DFT results

Compound	Space group	Case	Theory	Result	expt.
stannous sulfide	No. 62	ε$_{biax}$ = -3% in the (100) plane	DFT (PBEsol)	energy relative to the unstrained cell 13.64 meV/atom; mean in-plane stress, positive in tension -3.089 GPa	-
ordered Sc$_{0.5}$In$_{0.5}$N	No. 31	+2.4% strain along the [001] axis, no transverse cell relaxation	DFT-LDA	hole mass (harmonic mean over directions) 1.030 m_e; energy relative to the unstrained cell 4.789 meV/atom; uniaxial stress, positive in tension 4.379 GPa	-
Cd$_3$STe$_2$	No. 119	ε$_{biax}$ = +2% in the (100) plane	r2SCAN meta-GGA	energy relative to the unstrained cell 5.228 meV/atom; mean in-plane stress, positive in tension 1.433 GPa	-
RbCr8O16	P-1	-	PBE+U	calculated gap between filled and empty bands at the mesh's k-points, which can be wider than the band gap (0 if under 0.1 eV) 0.00 eV	-
ZrSi$_7$C$_8$	No. 156	-	DFT (PBEsol)	mean electron effective mass 1.03 m_e	-
SbGa2AlN4	P-42m	-	DFT (PBE)	formation energy -0.12 eV/atom	-
LiMn2F6	P321	-	PBE+U	volume 11.9 Å³/atom	-
rocksalt terbium monoarsenide	-	+0.5% uniaxial deformation along [110]	MACE-MPA-0 (machine-learned potential)	volume 25.2 Å³/atom	unstrained TbAs (Fm-3m): volume = 24.69 Å³/atom (diffraction)
dimanganese phosphide	No. 189	non-spin-polarized	r2SCAN meta-GGA	volume 10.7 Å³/atom	Mn2P (P-62m): volume = 12.26 Å³/atom (diffraction)
Sn$_4$PbGeS$_6$	No. 12	-	PET-OMAD-S (machine-learned potential)	lowest optical phonon at the zone centre (negative if imaginary) -57.60 cm⁻¹	-
caesium magnesium chloride	No. 166	-	DFT (PBEsol)	hole mass (harmonic mean over directions) 1.608 m_e	-
paraelectric antimony sulphoiodide	No. 62	-	r2SCAN+rVV10	mean electron effective mass 0.37 m_e	-
ordered GaP$_{0.5}$As$_{0.5}$	No. 8	-1.5% uniaxial deformation along [100]	CHGNet 0.3.0+D3(BJ) (machine-learned potential)	energy relative to the unstrained cell 0.615 meV/atom; uniaxial stress, positive in tension -0.669 GPa	-
Mn$_3$Co$_6$In$_2$Sb	No. 164	-	DFT (PBE)	volume 13.4 Å³/atom	-
MoW3	Fm-3m	-2% biaxial strain in the (001) plane	PET-MAD-S 1.6 (machine-learned potential)	volume 15.5 Å³/atom	-
Ge$_2$Si$_4$C	No. 8	ε$_{biax}$ = -1% in the (010) plane	PET-OMAD-S (machine-learned potential)	volume 17.2 Å³/atom	-